First-principles data

NiCr3O6 (space group P-1) by r2SCAN+U => average volume per atom 9.7 Å^3/atom
tetragonal Y2Be2ZrO7 (space group P-421m, #113) by HSE06 => computed electronic band gap 5.70 eV
orthorhombic ThTi6N2 (space group P21212, #18) by r2SCAN => formation energy -0.95 eV per atom
lammerite (Cu3(AsO4)2) (space group P21/c) by r2SCAN+U => compression modulus 113 GPa
V3WTe7Se (space group R3m) by r2SCAN+rVV10 (remark: the magnetic order is undecided) => maximum local moment m_max 1.20 μ_B, saturation magnetization 0.04 T, magnitude of the spin polarization at the Fermi level 66 %, energy change from FM to the most stable non-FM ordering 0.0 meV per magnetic atom
tetragonal potassium monoferrite (space group I-42d, #122) by HSE06 => computed electronic band gap 4.62 eV
orthorhombic Ti4MoNi3 (space group Cmcm, #63) by r2SCAN => shear modulus G 34.9 GPa, Young's modulus (Y) 98 GPa
tetragonal MnPd4H (space group P4/mmm, #123) by r2SCAN (remark: the magnetic order is undecided) => magnetization M 0.00 μ_B/atom
BaCuFeF6 (space group P21/c) by r2SCAN+U => formation energy -2.84 eV per atom
rhombohedral GaTc3O12 (space group R3, #146), ISPIN = 1 by r2SCAN => computed electronic band gap 2.08 eV
cubic ScFe (space group Fd-3m, #227) by r2SCAN => magnetization M 0.82 μ_B/atom
MnTcF6 (space group P2/c) by r2SCAN => magnetization M 0.00 μ_B/atom
AlCO2N (space group C2/c) by r2SCAN => compression modulus 191 GPa
hexagonal FeB3O6 (space group P63/mmc, #194) by r2SCAN+U => V_avg (vs. Li, lower cutoff 1.5 V) 2.50 V, gravimetric Li capacity (1.5 V lower cut-off) 436 mAh/g, ΔV/V (Li half-cell, discharged to 1.5 V) -23 %, capacity fraction attributable to Fe if fully reduced 100 %
monoclinic Sc2W5N10 (space group Pm, #6) by the learned potential PET-OMATPES, at its own relaxed structure and not DFT's => MLIP-relaxed volume 15.62 Å^3/atom, E_f (MLIP energies, MLIP-relaxed geometries) -0.449 eV per atom, machine-learned force field energy above the hull of competing phases at MLFF-optimised geometries 425 meV atom⁻¹
monoclinic BaGe2O4 (space group P21/c, #14) by r2SCAN => average volume per atom 18.7 Å^3/atom
VPd5Te (space group P4/mmm) by r2SCAN => formation energy -0.27 eV per atom
rhombohedral La3Ru7 (space group R-3m, #166) by r2SCAN => formation energy 0.09 eV per atom
monoclinic silver(I) selenite (space group P21/c, #14) by r2SCAN+rVV10 => magnetization M 0.00 μ_B/atom
tetragonal strontium tetraborate (space group P41212, #92) by G0W0 with the Bethe-Salpeter equation (from r2SCAN) (remark: estimated for the indirect exciton, with the direct one at 10.04 eV) => computed optical energy gap from BSE on top of G0W0 9.69 eV; vs experiment: SrB4O7 (orthorhombic Pmn21): optical gap = 10.33 eV (optical absorption edge)
triclinic YZr4O9 (space group P1, #1) by r2SCAN (remark: the magnetic order is undecided) => magnetization M 0.07 μ_B/atom
Fe11O12 (space group P-1) by r2SCAN+U => computed electronic band gap 1.35 eV
orthorhombic ScIn2N3 (space group Cmc21, #36) by r2SCAN => magnetization M 0.00 μ_B/atom
cubic aluminum trifluoride (space group I4132, #214) by r2SCAN => magnetization M 0.00 μ_B/atom